Task: estimate the GGA-PBEsol result for KSbO2S (P4mm) (under +6.75% shear between [001] and [110]) (remark: doubtful).
Answer: mean density of states in a window of roughly ±0.2 eV centred on E_F 0.302 states/eV per atom

Task: estimate the LDA result for PtMoSi (F-43m).
Answer: mean density of states in a window of roughly ±0.2 eV centred on E_F 1.212 states/eV per atom, mean Fermi velocity ⟨v_F⟩ 2.574 10⁵ m/s, shear modulus (VRH average) 7.77 GPa, VRH Young's modulus 23.03 GPa, elastic stiffness constant C11 220.7 GPa and elastic stiffness constant C12 212.6 GPa

Q: What does GGA-PBE give for In4NPAs2 (R3m)?
A: The mean density of states in a window of roughly ±0.2 eV centred on E_F is 0.101 states/eV per atom.

Q: What does GGA-PBEsol give for NbV2 (P-3m1) (cell parameters taken from Ti2Nb)?
A: The mean density of states in a window of roughly ±0.2 eV centred on E_F is 2.151 states/eV per atom, the spin polarisation of the electronic states near the Fermi level is 0.61 % and the max. atomic spin moment m_s is 0.117 μ_B.

Q: What does GGA-PBE give for ordered Cd0.75Zn0.25 (Pm-3m)?
A: The mean density of states in a window of roughly ±0.2 eV centred on E_F is 0.358 states/eV per atom.

Task: estimate the TPSS result for TaTi4C2N3 (R3m).
Answer: mean density of states in a window of roughly ±0.2 eV centred on E_F 0.378 states/eV per atom

Q: What does r2SCAN+D3(BJ) give for Li2AgBi (Fm-3m)?
A: The mean density of states in a window of roughly ±0.2 eV centred on E_F is 0.269 states/eV per atom and the mean Fermi velocity ⟨v_F⟩ is 7.212 10⁵ m/s.

Q: What does GGA-PBE give for Au7Nb (Im-3m)?
A: The mean density of states in a window of roughly ±0.2 eV centred on E_F is 1.447 states/eV per atom.

Q: What does GGA-PBE give for Ca2Hg2AsSb (P4mm)?
A: The mean density of states in a window of roughly ±0.2 eV centred on E_F is 0.135 states/eV per atom.

Task: estimate the GGA-PBEsol result for TaTiGe2Si2 (F222).
Answer: mean density of states in a window of roughly ±0.2 eV centred on E_F 0.282 states/eV per atom

Task: estimate the revTPSS result for Al3TaTi2 (Pmmm) (+2% equibiaxial strain in (100)).
Answer: mean density of states in a window of roughly ±0.2 eV centred on E_F 0.652 states/eV per atom

Q: What does TPSS give for Co2Ru2TiTa (Imm2)?
A: The mean density of states in a window of roughly ±0.2 eV centred on E_F is 1.224 states/eV per atom.

Task: estimate the rSCAN result for Si3C (R3m) (uniaxial strain ∥ [1-100]: -4.5%).
Answer: mean density of states in a window of roughly ±0.2 eV centred on E_F 0.201 states/eV per atom and mean Fermi velocity ⟨v_F⟩ 8.027 10⁵ m/s

Task: estimate the PBE+D3(BJ) result for Au2Hg2O5 (P-3m1).
Answer: mean density of states in a window of roughly ±0.2 eV centred on E_F 0.427 states/eV per atom

Task: estimate the GGA-PBE result for Os3LuB2 (P6/mmm).
Answer: mean density of states in a window of roughly ±0.2 eV centred on E_F 0.528 states/eV per atom

Q: What does GGA-PBE give for Sn2NiAg5 (Pm) (-0.5% equibiaxial strain in (100))?
A: The mean density of states in a window of roughly ±0.2 eV centred on E_F is 0.401 states/eV per atom.

Task: estimate the GGA-PBE result for Fe2Ni (I4/mmm) (+1.6% biaxial strain in the (001) plane, other dimensions held).
Answer: mean density of states in a window of roughly ±0.2 eV centred on E_F 0.828 states/eV per atom, mean Fermi velocity ⟨v_F⟩ 3.479 10⁵ m/s, spin polarisation of the electronic states near the Fermi level -53.51 %, max. atomic spin moment m_s 2.614 μ_B, strain energy per atom 6.074 meV atom⁻¹ and avg. in-plane stress (+ = tension) 5.536 GPa

Task: estimate the optB86b-vdW result for HgMnBa2S4 (P4/mmm).
Answer: mean density of states in a window of roughly ±0.2 eV centred on E_F 0.245 states/eV per atom, spin polarisation of the electronic states near the Fermi level -71.05 % and max. atomic spin moment m_s 3.791 μ_B

Q: What does LDA (VWN) give for ZnCNi3 (Pm-3m) (+2% equibiaxial strain in (001))?
A: The mean density of states in a window of roughly ±0.2 eV centred on E_F is 0.832 states/eV per atom.

Q: What does r²SCAN give for ferrite (elemental iron) (external pressure of 8 GPa)?
A: The mean density of states in a window of roughly ±0.2 eV centred on E_F is 0.720 states/eV per atom, the mean Fermi velocity ⟨v_F⟩ is 4.430 10⁵ m/s, the spin polarisation of the electronic states near the Fermi level is -65.80 %, the max. atomic spin moment m_s is 2.631 μ_B, the direction-averaged Drude plasma frequency is 6.906 eV and the direction-averaged ρλ is 6.504 10⁻¹⁶ Ω m².
Measurements on Fe (Im-3m) at ambient pressure find an ordered moment of 2.18 μB (for Fe, net of 3d and 4s parts, neutron diffraction) and a plasma energy of 4.09 eV (by Drude fit to optical constants).

Q: What does GGA-PBE give for Au2Pd2Pt3Ni (Fmm2) (+1.5% equibiaxial strain in (010))?
A: The mean density of states in a window of roughly ±0.2 eV centred on E_F is 1.397 states/eV per atom, the spin polarisation of the electronic states near the Fermi level is -44.96 %, the max. atomic spin moment m_s is 0.855 μ_B, the strain energy per atom is 6.810 meV atom⁻¹ and the avg. in-plane stress (+ = tension) is 4.256 GPa.

Task: estimate the GGA-PBE result for Zr5C2N3 (C2/m) (uniaxial strain ∥ [100]: +0.75%).
Answer: mean density of states in a window of roughly ±0.2 eV centred on E_F 0.282 states/eV per atom

Q: What does GGA-PBEsol give for Co3CdO4 (Pm) (remark: not the ground state)?
A: The mean density of states in a window of roughly ±0.2 eV centred on E_F is 0.751 states/eV per atom, the spin polarisation of the electronic states near the Fermi level is -69.29 % and the max. atomic spin moment m_s is 2.508 μ_B.

Q: What does GGA-PBEsol give for AlB2-type VB2 (P6/mmm) (-0.8% uniaxial strain along [1-100])?
A: The mean density of states in a window of roughly ±0.2 eV centred on E_F is 0.392 states/eV per atom, the mean Fermi velocity ⟨v_F⟩ is 5.048 10⁵ m/s, the strain energy per atom is 0.991 meV atom⁻¹ and the axial stress under uniaxial loading (tensile positive) is -5.295 GPa.